DFT results

LDA gives half-Heusler ZrIrAs a theoretical electronic band gap of 0.23 eV.
LDA gives monoclinic Cu2HgSnSSe3 [Cm] (-1.5% uniaxial strain along [001]) a theoretical electronic band gap of 0.00 eV.
LDA predicts that hexagonal SrCaNI [P63mc] has a theoretical electronic band gap of 2.08 eV.
HSE06 predicts that Ba2WO5 [Pnma] (+0.5% biaxial strain in the (001) plane) has a theoretical electronic band gap of 4.31 eV. Measurements on unstrained Ba2WO5 (Pnma) find a band gap of 3.9 eV (powder, UV-vis diffuse reflectance).
PBEsol gives V3CP [Cmcm] (-0.5% biaxial strain in the (001) plane) a theoretical electronic band gap of 0.00 eV.
HSEsol predicts that orthorhombic Ca2HfNb3Ir4 [C222] (at 6 GPa) has a theoretical electronic band gap of 0.00 eV.
r²SCAN predicts that tetragonal Hf5Ru3 [P4/mmm] has a theoretical electronic band gap of 0.00 eV.
PBEsol+DMFT predicts that tetragonal Ti4CuNi [P4/mmm] has a theoretical electronic band gap of 0.00 eV.
optB88-vdW gives Ag3Al5 [Pmmm] a theoretical electronic band gap of 0.00 eV.
WC predicts that tetragonal Mg2Sc2Li [I4/mmm] (+3% biaxial strain in the (100) plane) has a theoretical electronic band gap of 0.00 eV.
HSE06 predicts that B2In3N4P [I-4m2] has a theoretical electronic band gap of 0.77 eV.
MS0 gives orthorhombic Co2O [Pnnm] (on the lattice of Co2N) (remark: doubtful: the cell isn't fully relaxed) a theoretical electronic band gap of 0.00 eV.
HSEsol predicts that trigonal Cr2MoSe4Te2 [P3m1] (at 1.5 GPa) (remark: not the ground state; doubtful) has a theoretical electronic band gap of 0.00 eV.
HSE06 gives orthorhombic AlBN2 [Pmm2] (at 6 GPa) a theoretical electronic band gap of 3.79 eV.
DD-RSH-CAM gives tetragonal KSrBi [P4/nmm] a theoretical electronic band gap of 1.30 eV.
HISS predicts that trigonal RuCu2Al3 [P-3m1] has a theoretical electronic band gap of 0.00 eV.
SOGGA11 gives CoGaB2O6 [R-3] (no spin) a theoretical electronic band gap of 1.33 eV.
LC-ωPBE gives β-gallium(II) sulfide [P63/mmc] (+4.5% shear strain between [11-20] and [1-100]) a theoretical electronic band gap of 6.93 eV. Experimentally, unstrained GaS (P63/mmc) has a band gap of 2.5 eV.
WC predicts that rhombohedral Cd4Zn3S6Se [R3m] has a theoretical electronic band gap of 0.76 eV.
M06-SX gives rhombohedral CuInSi2O6 [R3] (+0.5% biaxial strain in the (0001) plane) a theoretical electronic band gap of 2.92 eV.
DD-r2SCANH predicts that orthorhombic ordered Ga0.75Al0.25P0.5As0.5 [Fmm2] (+1% biaxial strain in the (100) plane) has a theoretical electronic band gap of 1.92 eV.
HSE06 gives CuHg2AlSe4 [Cm] (+2% uniaxial strain along [001], other dimensions held) a theoretical electronic band gap of 0.59 eV.
LDA predicts that Na5HF4 [C2/m] (+0.5% biaxial strain in the (010) plane) has a theoretical electronic band gap of 3.78 eV.
HISS predicts that orthorhombic Zr2TiCo3Cu6 [Fmmm] (+1.6% biaxial strain in the (001) plane, other dimensions held) has a theoretical electronic band gap of 0.00 eV.
PBEsol+DMFT gives W2TiSe4Te2 [P3m1] a theoretical electronic band gap of 0.00 eV.
r2SCAN+D3(BJ) gives triclinic C3Te8 [P-1] a theoretical electronic band gap of 0.49 eV.
r²SCAN gives D023 MnPd3 [I4/mmm] (-4.5% biaxial strain in the (001) plane, other dimensions held) a theoretical electronic band gap of 0.00 eV.
r²SCAN gives TiMoCo8Al2 [P3m1] a theoretical electronic band gap of 0.00 eV.
PBEsol predicts that InAl2C [P63/mmc] has a theoretical electronic band gap of 0.00 eV.
sX-LDA predicts that CaTiN2O8 [C2/m] has a theoretical electronic band gap of 3.25 eV.
HISS gives orthorhombic MgCd2Y3Au2Ag [Amm2] (Amm2 order with 67% unlike pairs) a theoretical electronic band gap of 0.00 eV.
HSE06 predicts that tetragonal AgInGeSe4 [I-4] has a theoretical electronic band gap of 1.93 eV. Measurements on AgInGeSe4 (tetragonal) find a band gap of 1.58 eV.